How well do first-principles methods describe UCr2Si2 (I4/mmm)?

Volume. Calculations give 16.01 Å³/atom with DFT-PBE and 17 Å³/atom with DFT-r2SCAN. Measurements give 16.09 Å³/atom (diffraction).